Calculated properties

When AlBi₂Cl₂Pd₃ in I4̄m2, no. 119 is calculated with rev-vdW-DF2, the DOS within ~0.2 eV of EF is 0.317 states/eV per atom. When BiO₆RuSc₂ in R3, no. 146 ((0001) biaxial strain, ε = -0.75%) is calculated with DFT (PBE), the unit cell dimension a is 5.437 Å, the unit-cell parameter c is 14.90 Å, the volumetric mass density is 6.475 g/cm^3, the ⟨dNN⟩ is 2.076 Å, the shortest Sc–neighbor distance in the first coordination shell is 2.048 Å and the maximum first-shell bond length around scandium is 2.273 Å. Experimentally, ZrN (Fm-3m) has a C44 of 138 GPa (rock salt), a Poisson's ratio of 0.25 and a Debye temperature of 515 K (calorimetric, heat capacity). When cubic zirconium mononitride is calculated with rVV10, the single-crystal elastic constant C33 is 515.1 GPa, the single-crystal elastic constant C44 is 112.9 GPa, the Poisson's ratio from the Hill-averaged bulk and shear moduli is 0.251, the speed of sound (longitudinal, polycrystalline) is 7.849 km s⁻¹, the aggregate shear-wave velocity VS is 4.527 km s⁻¹ and the θD from elastic constants is 646.6 K. We ran vdW-DF-cx on AlAuO₂ in P4/mmm, no. 123 and found that its atomic volume is 12.5 Å3/atom. When ReS₂Se₂W in P6̄m2, no. 187 is calculated with SCAN, the electronic density of states at the Fermi level N(EF) is 0.320 states/eV per atom, the spin polarization near the Fermi level is 56.75 % and the largest local spin magnetic moment μ_spin is 0.520 μ_B. We ran DFT (PBE) on cobalt aluminide in Pmm2, no. 25 (under uniaxial strain of -0.75% in the [001] direction) and found that its maximum first-shell bond length around aluminum is 3.093 Å. We ran DFT (PBEsol) on GaTh in Pnma, no. 62 (under uniaxial strain of -1.5% in the [001] direction) and found that its DOS within ~0.4 eV of EF is 0.886 states/eV per atom, its E_strained − E_unstrained is 2.177 meV/atom and its uniaxial stress (tension positive) is -1.866 GPa. We ran PW91 on B2 NiGa in Pm-3m and found that its DOS within ~0.2 eV of EF is 0.451 states/eV per atom and its mean magnitude of the group velocity on the Fermi surface is 6.773 10⁵ m/s. When InBSb2 in Pmma is calculated with DFT (LDA), the atomic volume is 24.9 Å3/atom. When AlGaIn₂O₆ in P6̄m2, no. 187 ((112̄0) biaxial strain, ε = +2%) is calculated with DFT (PBEsol), the lowest zone-center optical phonon frequency (negative if imaginary) is 84.36 cm-1, the direction-averaged optical dielectric constant is 4.324 and the polarization-averaged long-wavelength refractive index is 2.079. We ran PBE+D3(BJ) on Zn3S2Se in P3m1 (-3% biaxial strain in the (0001) plane) and found that its calculated bandgap is 1.62 eV. When a two-dimensional crystal of AsS₃Sb is calculated with SCAN, the calculated bandgap is 1.10 eV.